DFT results

formula	symmetry	system	method	remark	result	observed
CoPd	P-3m1, trigonal	(10-10) surface plane, 6.8 Å thick film	LDA	-	γ_surf 2.12 J m-2	-
zinc-blende ZnTe	-	(110) surface plane, 4.3 Å thick film	SCAN	-	calculated direct band gap 2.629 eV	bulk ZnTe (cubic, F-43m): band gap 2.26 eV (300 K)
SnC7	P-43m, cubic	Sb_Sn, 1 out of 4	r2SCAN	-	substitution energy 1.42 eV	-
TiS2 (titanium disulphide)	P-3m1, trigonal	free-standing 2D crystal, 3 ML	optB88-vdW	-	energy of cleavage 0.48 J m-2	-
RuCoSi2	-	(100) thin film, thickness ≈ 9 Å, Pd substituted for the outermost Ru	PBE	-	nearest-neighbor distance averaged over all atoms 2.340 Å; thickness between the outermost atoms 8.081 Å; nearest-neighbour distance from a substitution site to the rest of the slab 2.383 Å	-
α-GeSe	Pnma	sheet, 4 layers	PBE0@PBE	-	CBM depth below vacuum 3.22 eV	GeSe (Pnma): electron affinity 4.27 eV (ionisation energy less the band gap)
MoSTe	P-3m1, trigonal	neutral V_Mo (next to 6 S), 36 atoms/cell	PBE+D3(BJ)	doubtful	total magnetization of the cell 0.445 μ_B; maximum local spin moment 0.037 μ_B	-
SnMoS2Se2	Pm, monoclinic	free-standing 2D crystal, 2 ML	PBEsol	-	work function 5.64 eV	-
pyrite-type palladium diselenide	-	(100) surface plane, 12.4 Å thick film	PBE	-	γ_surf 0.21 J m-2	-
Cs2ZrBr3I3	R3m	neutral Zr vacancy, 36-atom cell	PBEsol	doubtful	calculated largest energy gap near the Fermi level 0.644 eV	-
ordered In0.4Ga0.6N	Cm, monoclinic	neutral V_N (site 3 of 5), 30-atom cell, μi = μi(pure element)	PBEsol	doubtful: it relaxed to a cell whose proportions differ from the given one's by over 8%	ΔEf 1.21 eV	-
MoNiSi	-	(110) film, about 10 Å thick (on the ordered crystal's own axes), with Cr for the outermost Mo	r2SCAN	-	work function 4.61 eV	-
cuprite (red copper oxide)	-	F_O, 1 out of 8	SevenNet-l3i5 (machine-learned potential)	-	substitution energy 0.63 eV	-
Al3BN4	-	free-standing 2D crystal	r2SCAN+D4	doubtful: it includes the strain energy of another functional's geometry	mixing energy relative to isostructural BN and AlN sheets 203.6 meV atom⁻¹	-
V2CO2	I-4m2, tetragonal	-	PBE+D3(BJ)	-	calculated E_gap 0.00 eV	-
LaRhGe3	Fmm2, orthorhombic	neutral V_Ge (4-fold site), 25-atom supercell, +1.2% in-plane biaxial strain, (110)-oriented in the ordered crystal's frame	PBEsol	-	mean density of states in a window of roughly ±0.4 eV centred on EF 0.412 states/eV per atom	-
Cd5ZnSSe5	Pm, monoclinic	neutral V_Cd (site 5 of 5), 24 atoms/cell	HSE03	doubtful: the moment doesn't fit the electron count, so bands are partly filled on this k-mesh	calculated largest energy gap near the Fermi level 1.193 eV; calculated occupied-unoccupied gap 0.000 eV; total magnetization of the cell 1.25 μ_B; maximum local spin moment 0.257 μ_B	-
ferroelectric orthorhombic hafnium(IV) oxide	-	(100) surface plane, 7.9 Å thick film	PW91	-	ionization potential 7.13 eV	-
ScFeCl6	R3, rhombohedral	free-standing 2D crystal, 1L	rev-vdW-DF2	-	CBM depth below vacuum 6.88 eV	-
Hg2ZnTeS2	Imm2, orthorhombic	(100) surface plane, 4.3 Å thick film	HSE06	-	calculated direct band gap 2.506 eV	-
rock-salt baria	Fm-3m, cubic	-	SevenNet-l3i5 (machine-learned potential)	-	cell volume per atom 22.1 A^3/atom	-
GaNO4	I-4, tetragonal	Sn_Ga, 1 out of 4	PBEsol	-	calculated largest energy gap near the Fermi level 2.049 eV; calculated occupied-unoccupied gap 0.135 eV	-
ZrSiC2	P6_3mc, hexagonal	(11-20) surface plane, 8.2 Å thick film	revPBE	doubtful: it includes the strain energy of another functional's geometry	γ_surf 1.00 J m-2	-
InGaPAs	P1	neutral Ga interstitial, 24-atom cell	PBE+D3(BJ)	-	calculated occupied-unoccupied gap 0.000 eV	-
hcp Ni	P63/mmc	(10-10) surface, 4.3 Å film	EAM (force field)	-	γ_surf 1.72 J m-2	Ni (Fm-3m): mean surface energy 1.9 J/m² (solid-vapour, near melting point)
3R-MoS2	R3m	sheet, 1 layer	PBEsol	doubtful	hole effective mass (harmonic mean over directions) 3.162 m_0	-
MoSn2S6	C2/m	sheet, 1 layer	vdW-DF	doubtful: the cells may differ in a second way, such as a distortion that only some of them made, so their differences needn't come from the stated change	work function 6.04 eV	-
InGaSeTe	Cm	sheet, 3 layers	r2SCAN+D3(BJ)	doubtful	CBM depth below vacuum 4.64 eV	-
R-diniobium pentoxide	-	(100) surface plane, 19.3 Å thick film	MACE-MPA-0 (machine-learned potential)	-	γ_surf 0.71 J m-2	-
PdTeSe	P3m1, trigonal	-	PBEsol	-	unit-cell parameter a 3.897 Å; c-axis lattice parameter 4.856 Å; theoretical density 8.137 g/cm³; nearest-neighbor distance averaged over all atoms 2.599 Å; separation of the closest pair of atoms 2.574 Å	-
Cs2PtF6 (caesium hexafluoroplatinate(IV))	Fm-3m, cubic	-	r2SCAN	-	cell volume per atom 20.5 A^3/atom	-
Mn2Sb	P4/nmm	(100) surface, 9.7 Å film	LDA	not the ground state	mean density of states in a window of roughly ±0.2 eV centred on EF 1.094 states/eV per atom; spin polarization P close to the Fermi level -23.16 %; maximum local spin moment 3.759 μ_B	-